First-principles data

Experiment gives ZnIn2Te4 (I-4) a smallest direct gap of 1.87 eV (reflectivity) and a band gap of 1.4 eV (indirect, photoconductivity). According to HSE, zinc indium telluride (I-4, #82) has a theoretical minimum vertical gap between the valence and conduction bands of 1.73 eV and a theoretical band gap with SOC of 1.42 eV. At the HSE level, Ba₃Ru₂O₉ (R-3c, #167) shows a theoretical minimum vertical gap between the valence and conduction bands of 1.12 eV. According to HSE, ordered Mg₀.₇₅Zn₀.₂₅S (P-43m, #215) has a theoretical minimum vertical gap between the valence and conduction bands of 4.08 eV, a crystallographic density Dx of 2.51 g cm⁻³ and a signed distance to the hull of all other phases (positive above) of 25 meV atom⁻¹. In experiments on Sr2SnO4 (Cmce), the optical gap is 4.6 eV (roughly, at an unstated temperature, by optical absorption). At the HSE level, strontium orthostannate (Cmce, #64) shows a theoretical minimum vertical gap between the valence and conduction bands of 4.80 eV. According to HSE, ordered HgSe₀.₂₅S₀.₇₅ (Pmn2₁, #31) has a theoretical minimum vertical gap between the valence and conduction bands of 0.30 eV. At the r2SCAN+U level, Cu8Fe2O5(PO4)4 (C2/m) shows a theoretical minimum vertical gap between the valence and conduction bands of 1.29 eV. According to HSE, LiLuTe₂ (P3m1, #156) has a theoretical minimum vertical gap between the valence and conduction bands of 3.13 eV. According to HSE, NaMg₄P₃ (R-3m, #166) has a theoretical minimum vertical gap between the valence and conduction bands of 2.31 eV. According to r2SCAN+U, MgFeGaO₄ (Imma, #74) has a theoretical minimum vertical gap between the valence and conduction bands of 2.13 eV. At the HSE level, RbTlSiS₃ (C2/m, #12) shows a theoretical minimum vertical gap between the valence and conduction bands of 3.50 eV. At the HSE level, ordered CdSnSb₁.₅As₀.₅ (C2, #5) shows a theoretical minimum vertical gap between the valence and conduction bands of 0.16 eV. According to r2SCAN+rVV10, Ag₂GaBSe₄ (I-4, #82) has a theoretical minimum vertical gap between the valence and conduction bands of 1.41 eV. At the HSE level, Li₂HgSiO₄ (Pmn2₁, #31) shows a theoretical minimum vertical gap between the valence and conduction bands of 3.65 eV, a theoretical band gap with SOC of 3.08 eV, a crystallographic density Dx of 5.67 g cm⁻³ and a signed distance to the hull of all other phases (positive above) of 10 meV atom⁻¹. According to r2SCANh, BeCdSi2P4 (I-4) has a theoretical minimum vertical gap between the valence and conduction bands of 2.15 eV, a theoretical band gap with SOC of 2.09 eV, a crystallographic density Dx of 3.32 g cm⁻³ and a signed distance to the hull of all other phases (positive above) of 49 meV atom⁻¹. According to HSE, Ga₂TeS₂ (I4₁md, #109) has a theoretical minimum vertical gap between the valence and conduction bands of 3.17 eV and a theoretical band gap with SOC of 2.94 eV. According to r²SCAN, KSi₃As₃ (Pbam, #55) has a theoretical minimum vertical gap between the valence and conduction bands of 1.73 eV. At the r2SCANh level, PbZrO₄ (I4₁/a, #88) shows a theoretical minimum vertical gap between the valence and conduction bands of 2.93 eV, a theoretical band gap with SOC of 2.95 eV, a crystallographic density Dx of 8.33 g cm⁻³ and a signed distance to the hull of all other phases (positive above) of 47 meV atom⁻¹. According to HSE, Ag₂HgGeSe₂S₂ (C2, #5) has a theoretical minimum vertical gap between the valence and conduction bands of 1.08 eV and a theoretical band gap with SOC of 1.04 eV. Measurements on Cd0.5Zn0.5Se (alloy, F-43m) find a band gap of 2.1 eV (experimental value quoted from Adachi's 2009 compilation). According to HSE, ordered Cd₀.₅Zn₀.₅Se (P-4m2, #115) has a theoretical minimum vertical gap between the valence and conduction bands of 1.77 eV, a theoretical band gap with SOC of 1.63 eV, a crystallographic density Dx of 5.37 g cm⁻³ and a signed distance to the hull of all other phases (positive above) of 14 meV atom⁻¹. At the HSE06+D3 level, CuIn₂PSe₂ (I-4m2, #119) shows a theoretical minimum vertical gap between the valence and conduction bands of 0.96 eV, a theoretical band gap with SOC of 0.90 eV, a crystallographic density Dx of 5.54 g cm⁻³ and a signed distance to the hull of all other phases (positive above) of 3 meV atom⁻¹. In the lab, BaTi2O5 (C2) shows a density of 5.2 g/cm³ (monoclinic, single crystal). According to HSE, barium dititanate (C2, #5) has a theoretical minimum vertical gap between the valence and conduction bands of 4.32 eV, a crystallographic density Dx of 5.11 g cm⁻³ and a signed distance to the hull of all other phases (positive above) of 18 meV atom⁻¹. According to r²SCAN, BaMgO₂ (P3₁21, #152) has a theoretical minimum vertical gap between the valence and conduction bands of 3.88 eV. At the HSE level, CuMg₂AlSe₄ (I-42m, #121) shows a theoretical minimum vertical gap between the valence and conduction bands of 2.72 eV. According to r2SCAN+U, garnet-type Co₃Al₂Si₃O₁₂ has a theoretical minimum vertical gap between the valence and conduction bands of 3.85 eV.